First-principles data

B1WC gives K<sub>4</sub>HF<sub>3</sub> [Pm-3m] a calculated band gap of 5.40 eV. N12 gives MoAu2 [Cmcm] (on the lattice of MoPd2) a calculated band gap of 0.00 eV. hybrid DFT (HSE06) gives Ca<sub>3</sub>GeO [Imma] ([100] axis strained by +2%, remaining dimensions unchanged) a calculated band gap of 0.57 eV. In experiments on Ca3GeO (Imma), the optical gap is 0.8 eV (from a Tauc plot for a direct gap, at room temperature, by diffuse reflectance, on a pressed powder). r²SCAN+SOC gives the Ca-Au-Bi compound CaAuBi [P6<sub>3</sub>/mmc] (constrained to the CaAgBi lattice) a calculated band gap of 0.00 eV. HSEsol predicts that TaNb<sub>3</sub>As<sub>2</sub>P<sub>2</sub> [Cm] ((001) in-plane biaxial strain of +2.25%) has a calculated band gap of 0.00 eV. CAM-B3LYP gives Rb<sub>2</sub>NaNF<sub>6</sub> [Fm-3m] a calculated band gap of 7.20 eV. mBJ gives SrZrTeO6 [P312] a calculated band gap of 4.57 eV. optB86b-vdW gives Mo<sub>2</sub>GaC MAX phase [P6<sub>3</sub>/mmc] ([11-20] axis strained by +1.5%, remaining dimensions unchanged) a calculated band gap of 0.00 eV. Measurements on unstrained Mo2GaC (MAX phase, P63/mmc) find a band gap of 0 eV (a metal, no gap). HSE06+D3(BJ) predicts that Br [C2/m] has a calculated band gap of 1.68 eV. hybrid DFT (HSE06) gives the tin vanadium fluoride SnVF<sub>5</sub> [Immm] (ferromagnetic (001) sheets with alternating magnetization) a calculated band gap of 2.62 eV. ωB97X predicts that the potassium gadolinium telluride KGdTe<sub>2</sub> [R-3m] has a calculated band gap of 5.91 eV. hybrid DFT (HSE06) gives SnGe<sub>5</sub>Se<sub>5</sub>Te [P3m1] a calculated band gap of 0.57 eV. MS2 gives the sodium lanthanum zirconium oxide NaLaZr<sub>2</sub>O<sub>6</sub> [P4/mmm] (constrained to the NaLaTi<sub>2</sub>O<sub>6</sub> lattice) a calculated band gap of 3.69 eV. hybrid DFT (HSE06) gives the barium platinum phosphide BaPt<sub>2</sub>P [I4<sub>1</sub>/amd] (+4.5% biaxial (110) strain at constant perpendicular cell length) a calculated band gap of 0.00 eV. PBEsol+D3(BJ) predicts that nitronium nitrate (N<sub>2</sub>O<sub>5</sub>) [P6<sub>3</sub>/mmc] has a calculated band gap of 1.00 eV. r²SCANh gives MgCdSi<sub>2</sub>As<sub>4</sub> [I-4] a calculated band gap of 2.04 eV.